| Formula | Space group | System | Method | Remark | Calculated smallest valence-to-conduction band separation at the same k-point [eV] | expt. |
|---|---|---|---|---|---|---|
| 3R-cuprous chromite | - | - | HSE06+D3 | - | 3.57 | smallest direct gap 3.24 eV (powder, 295 K, diffuse reflectance) |
| Pb$_2$Nb$_2$O$_3$(SeO$_3$)$_4$ | C2/c | - | HSE06+D3 | - | 3.93 | - |
| Ba$_2$SmInSe$_5$ | Cmc2$_1$ | - | SCAN | 4f levels left out | 1.50 | - |
| CsSbSe$_2$ | P2$_1$/c | based on the r²SCAN-rVV10 crystal structure | PBE0 | - | 2.83 | - |